DFT results

At the BEEF-vdW, on RPBE's structures level, the Tl₃Ni₆S₈(001) surface (Amm2) (slab: large) (remark: relaxed again to a c axis 17% longer than its try's) shows an adsorption energy of H by BEEF-vdW of 0.21 eV, an adsorption energy of CO by BEEF-vdW of -0.07 eV and an adsorption energy of H less that of CO by BEEF-vdW of 0.28 eV. At the r2SCAN level, CoPt (P-3m1) shows a formation energy of -0.06 eV/atom. Experimentally, CoPt (P4/mmm) has a formation enthalpy of -25 kJ/mol, or -0.13 eV/atom (thermochemical compilation). At the r²SCAN+rVV10 level, Mg₂SeS (R-3m) shows a density of 3.51 g/cm³ and a cohesive energy of 3.93 eV/atom. According to r2SCAN, the cubic Laves phase YCo₂(111) surface (Fd-3m) has a surface energy of 1.37 J/m2. According to r2SCAN, corundum-type Mg₄Nb₂O₉ has an energy of the cheapest swap of two unlike atoms of 1.82 eV. According to HSE06, BaHfGe₃O₉ (P-6c2) has a calculated least direct gap of 5.61 eV and a calculated band gap with spin-orbit coupling of 5.49 eV. At the r2SCAN level, Ca₂Ir₃Ga (R-3m) shows a bulk modulus of 149 GPa. According to PET-MAD, on structures that it relaxed and DFT didn't, the Ti₅Re₃Ru(110) surface (I4mm) (remark: on (110), C next to Re and Ti, H to Re, Ru and Ti) has an energy of CH4's fragments side by side by a learned potential, which relaxed the structures of -1.73 eV. According to r²SCAN+U, WAs₂O₇ (P2₁/c) has a net magnetic moment of 0.00 μB/atom. According to r2SCAN, the neutral Ca vacancy in CaRhAs (Pnma) (at the Ca-rich extreme) has a formation energy of 2.76 eV. At the r2SCAN level, YThGe₂ (Cmcm) shows a net magnetic moment of 0.00 μB/atom. According to HSE06, Zn₃Ni₂F₁₄ (R-3) has a calculated least direct gap of 2.60 eV. According to r²SCAN+rVV10, the Ba₅Ru₂O₉Cl₂(0001) surface (P6₃/mmc) has a surface energy of 0.25 J/m2. At the r2SCAN level, Mn₆Ge (P2₁/m) shows a volume of 14.6 Å³/atom. According to r²SCAN+U+rVV10, BaNi₃Co₂O₁₀ (Cmcm) has a calculated band gap of 1.64 eV. At the r2SCAN level, Li₂Si₆O₁₃ (P2₁/c) shows a density of 2.42 g/cm³, an energy above competing phases of 30 meV/atom and a cohesive energy of 6.15 eV/atom. At the r2SCAN level, AgCu₂TaTe₂S₂ (Cmm2) shows a volume of 25.8 Å³/atom. According to GW (G0W0 from HSE06), In₁₅IrO₂₄ (R-3) (start: HSE06) has a calculated band gap of 1.67 eV. At the r2SCAN level, ScTi₄N₆ (Cmcm) shows a formation energy of -1.85 eV/atom. According to the study of adsorption in HSE06+D4 (starting from r²SCAN's structures), the Hf₅C₄N(010) surface (Immm) has an adsorption energy of H by HSE06+D4 of -0.36 eV, an adsorption energy of OH by HSE06+D4 of -0.86 eV and an adsorption energy of H less that of OH by HSE06+D4 of 0.50 eV. At the r2SCAN level, LaAg₂Cd₈Tl (R-3m) shows a net magnetic moment of 0.00 μB/atom. At the r2SCAN level, BaAl₂Sn₂ (Pnma) shows a calculated band gap of 0.00 eV. At the r2SCAN level, Li₄SrSi₂S₂ (P-3m1) shows a density of 2.30 g/cm³, an energy above competing phases of 76 meV/atom and a cohesive energy of 3.68 eV/atom. At the r2SCAN level, the RhIrP(201) surface (P4/nmm) shows a work function of 4.85 eV.